Calculated properties

DFT-HSE06 gives v_Ga× in AuGaZr (P3m1, no. 156) (pure-element reservoirs, 54-atom supercell) (remark: doubtful: it includes the strain energy of another functional's geometry) a defect formation energy of 2.88 eV. DFT-PBEsol gives Ca_La in FeLa₂LiO₆ (R3̄, no. 148) (substitution level 1/8) (remark: not the ground state) a substitution energy E_sub of 3.65 eV. WC gives LiPdScSn (F4̄3m, no. 216) a computed E_gap of 0.43 eV. DFT-PBEsol gives v_Sn× (site 2 of 2) in Cs₃Hg₂RbSn₂ (Pm, no. 6) (calculated in a cell of 32 atoms) a mean radial shift ⟨Δr⟩ of the defect's first neighbours (negative if inward) of -0.386 Å and a largest atomic shift in the host crystal of 0.447 Å. TM predicts that Ca_Y× in CaPd₆Y (P6̄m2, no. 187) (pure-element reservoirs, 48-atom supercell) (remark: doubtful: it includes the strain energy of another functional's geometry) has a defect formation energy of 1.61 eV. PET-OMat-S (machine-learned potential) gives v_Tl× in Lu₅Tl₃ (P6₃/mcm, no. 193) (32-atom supercell, Tl-rich conditions) a defect formation energy of 1.84 eV. r²SCAN+D3(BJ) predicts that I_Se (6-fold site) in Bi₃Se₄ (R3̄m, no. 166) (substitution level 1/16) has an average DOS within approximately ±0.4 eV of the Fermi level of 0.411 states/eV per atom. DFT-PBEsol gives Hg_Al (next to 1 Al and 4 Au) in Al₆Au₂Ba₂Si₃ (I4mm, no. 107) (substitution level 1/12) an average DOS within approximately ±0.4 eV of the Fermi level of 0.339 states/eV per atom. DFT-HSE06 gives v_Sn× in CoLi₂S₄Sn (Pc, no. 7) (calculated in a cell of 32 atoms) a computed largest spacing between adjacent energy levels near the Fermi level of 1.223 eV, a computed E_gap (HOMO-LUMO) of 1.223 eV, a total magnetic moment per cell of 16 μB and a maximum local spin moment of 2.701 μB. Experimentally, undoped CoLi2S4Sn (monoclinic, Pc) has a band gap of 2.42 eV. optB88-vdW gives a neutral In vacancy in AgIn2 (Fm-3m) (24-atom cell, In-rich) (remark: doubtful) a defect formation energy of 1.00 eV. DFT-PBEsol predicts that Cu2TeS (P21) has an average DOS within approximately ±0.4 eV of the Fermi level of 0.261 states/eV per atom. DFT-PBEsol predicts that Hf5NbFe4 (P4/mmm) (remark: doubtful) has an average DOS within approximately ±0.2 eV of the Fermi level of 0.542 states/eV per atom. DFT-HSE06 gives Co_Ir in Ir₃Ru (P6₃/mmc, no. 194) (substitution level 1/18) (remark: doubtful: the cells may be in different spin or electronic states, so their differences needn't come from the stated change) a substitution energy E_sub of -0.49 eV. HSE06@PBE predicts that the (110) surface of Cs2Te3 (Cmc21) (13.7 Å film) has a computed min. direct gap of 1.457 eV. r²SCAN+SOC predicts that Ti2AgAl3 (Cmmm) has an average DOS within approximately ±0.2 eV of the Fermi level of 0.445 states/eV per atom. DFT-r2SCAN gives La₂Rh₃Zn (R3̄m, no. 166) an average DOS within approximately ±0.4 eV of the Fermi level of 0.440 states/eV per atom. PBEsol+DMFT gives AgAu₄Mn (P4/mmm, no. 123) (remark: not the ground state) a largest lasting magnetic moment of any d shell in the paramagnetic regime of 3.940 μB and a maximum short-time (τ = 0) d-shell moment of 4.019 μB. TASK predicts that RbPS3 (Immm) has a computed E_gap of 2.80 eV. DFT-HSE06 gives Cs₃F₆Ir (C2/m, no. 12) a computed largest spacing between adjacent energy levels near the Fermi level of 4.678 eV and a computed E_gap (HOMO-LUMO) of 4.678 eV. DFT-HSE06 predicts that ilmenite-type nickel titanium oxide has a net spin moment of 0.40 μB per atom. Experimentally, it has a saturation moment per atom of 0.446 μB (in a saturating field, 1.5 K, pulsed-field magnetisation). DFT-r2SCAN predicts that the (112̄0) surface of InNTi₂ (R3m, no. 160) (slab thickness = 9.1 Å) has a work function Φ of 3.49 eV. MACE-MPA-0 (machine-learned potential) gives the (110) surface of AsRhS (P2₁3, no. 198) (slab thickness = 8.1 Å) a surface energy σ of 1.36 J/m². DFT-r2SCAN predicts that the (100) surface of In₃Ru (Pnma, no. 62) (slab thickness = 7.3 Å) has an average nearest-neighbor distance of 2.655 Å, a slab thickness between the outermost nuclei of 6.498 Å and a min. internuclear distance of 2.633 Å. DFT-HSE06 gives the (001) surface of YPo (Fm-3m) (6.2 Å film) an average DOS within approximately ±0.2 eV of the Fermi level of 0.549 states/eV per atom. DFT-r2SCAN predicts that a neutral Sb vacancy (next to 10 Zr) in Zr10MnSb5 (C2) (32-atom cell, from the pure elements) has a defect formation energy of 4.39 eV. DFT-r2SCAN gives AlCuNbNi (F4̄3m, no. 216) a cell volume per atom of 13.5 Å³ per atom. DFT-r2SCAN gives Ba2CaAg2S4 (C2/m) a ΔHf of -1.66 eV per atom. DFT-HSE06 gives the (100) surface of Au₂NSr₄ (I4/mmm, no. 139) (slab thickness = 5.1 Å) an average DOS within approximately ±0.2 eV of the Fermi level of 0.706 states/eV per atom. rVV10 gives silicon disulfide (SiS₂) (P2₁/c, no. 14) a ΔHf of -0.75 eV per atom. In experiments on SiS2 (Ibam), the formation enthalpy is -250 kJ/mol (298 K, thermochemical tables). DFT-PBEsol gives the (100) surface of Ba2MgS2I2 (I4/mmm) (9.9 Å film) a conduction band minimum below the vacuum level of 2.47 eV. PBEsol+DMFT gives ordered Hf₁.₅Ti₀.₅Pd (P4mm, no. 99) a largest lasting magnetic moment of any d shell in the paramagnetic regime of 0.128 μB, a maximum short-time (τ = 0) d-shell moment of 1.647 μB and a quasiparticle mass renormalization of 1.058. DFT-r2SCAN predicts that AgAuPd₂Sb₈ (I4/mmm, no. 139) has a cell volume per atom of 25.3 Å³ per atom.